Computed values

1. CsSb3F10 (C2/m, #12): r2SCAN+rVV10 mass density 4.30 g/cc, energy above the convex hull of competing phases 87 meV atom⁻¹, cohesive energy Ec 3.85 eV per atom
2. Th2Ga (I4/mcm, #140): DFT (r2SCAN) net magnetic moment μ 0.00 Bohr magnetons per atom
3. Nb6RhGa (Pm-3): DFT-PBE calculated energy gap 0.00 eV
4. Rb5TlO4 (P-1, #2): DFT (r2SCAN) weight fraction released as O2 in the first step 2.3 %
5. Li2TiO3 (P3112): hybrid DFT (HSE06) Heyd–Scuseria–Ernzerhof (HSE06) bulk modulus B 147 GPa, G_HSE06 104 GPa, HSE06 Young's modulus 253 GPa
6. GdIr4B5 (P-4, #81): DFT (r2SCAN) net magnetic moment μ 0.00 Bohr magnetons per atom
7. Gd4Fe9Co5 (R-3m, #166): DFT (r2SCAN) net magnetic moment μ 0.00 Bohr magnetons per atom
8. AgHgMo2F16 (P-1, #2): r2SCAN+U net magnetic moment μ 0.00 Bohr magnetons per atom
9. TiZn2 (R3m, #160): r2SCAN+D4 E_form -0.03 eV per atom
10. Sc8Ni2Ru3Rh3 (Pm-3m, #221): DFT (r2SCAN) atomic volume 16.2 Å³ per atom
11. Li2ZrSiO5 (P4/nmm, #129): hybrid DFT (HSE06) calculated energy gap 6.52 eV
12. Mn2(CO3)F2 (C2, #5): DFT (r2SCAN) net magnetic moment μ 0.00 Bohr magnetons per atom
13. Sr3Ni2O6 (C2/m, #12): r2SCAN+U (remark: the magnetic order is undecided) largest atom-resolved magnetic moment 1.18 μ_B, saturation magnetization 0.16 T, magnitude of the spin polarisation P at the Fermi energy 97 %, min(E_non-FM) − EFM 1 meV per magnetic atom
14. CsAgAuSb (P3212, #153): hybrid DFT (HSE06) calculated energy gap 1.78 eV
15. CsLuF4 (Fmmm, #69): DFT (r2SCAN) mass density 6.01 g/cc, cohesive energy Ec 5.32 eV per atom
16. clinopyroxene ZnSiO3: G0W0@r2SCAN lowest direct QP gap from one-shot GW starting from r2SCAN 6.86 eV, energy of the minimum direct gap above Eg in r²SCAN-based G₀W₀ 0.24 eV
17. KLi2BN2 (I4/mmm, #139): r2SCAN+rVV10 net magnetic moment μ 0.00 Bohr magnetons per atom
18. α-ThSiO4: r2SCAN0 calculated minimum direct band gap 8.31 eV, mass density 6.74 g/cc, energy above the convex hull of competing phases -26 meV atom⁻¹ [experiment: density 6.7 g/cm³ (tetragonal, 298 K)]
19. L10 CoPt: r2SCAN+rVV10 net magnetic moment μ 1.23 Bohr magnetons per atom [experiment: net moment 1.2 μB/atom]
20. Y2NiPd3In2 (P-4m2, #115): DFT (r2SCAN) shear modulus 33.2 GPa, Young's modulus 91 GPa
21. BiCuSeBr2 (Pnma, #62): HSE06+D3 calculated minimum direct band gap 1.34 eV, calculated fundamental gap including spin–orbit effects 0.99 eV, mass density 7.06 g/cc, energy above the convex hull of competing phases 9 meV atom⁻¹
22. MoBrCl2 (R-3c, #167): r2SCAN+U+rVV10 E_form -1.11 eV per atom
23. Si2NH7 (P21, #4): r2SCAN+D4 atomic volume 11.6 Å³ per atom
24. BaGa2Te4 (I422): DD-r2SCANH with spin-orbit coupling calculated energy gap 1.12 eV
25. K5Ti3O8 (P-1, #2): r2SCAN+rVV10 mass density 2.66 g/cc, energy above the convex hull of competing phases 145 meV atom⁻¹, cohesive energy Ec 5.20 eV per atom
26. Ag2NiPdF6 (R-3, #148): DFT (r2SCAN) net magnetic moment μ 0.00 Bohr magnetons per atom
27. Li2AuCl3 (R-3m, #166), compare: mixture: PBEsol against the same mixture PBEsol energy relative to the mixture of competing phases 45 meV atom⁻¹
28. Co7O12 (R-3, #148): r2SCAN+rVV10 E_form -1.25 eV per atom
29. YCoB4 (Cmmm, #65): DFT (r2SCAN) atomic volume 9.5 Å³ per atom
30. Mg2Mo3O8 (P63mc): r2SCAN+U E_form -2.29 eV per atom
31. La2NiCrO6 (P-1, #2): DFT (r2SCAN) E_form -2.83 eV per atom
32. Mn5ZrSi8O24 (P4/nbm, #125): r2SCAN+U E_form -2.85 eV per atom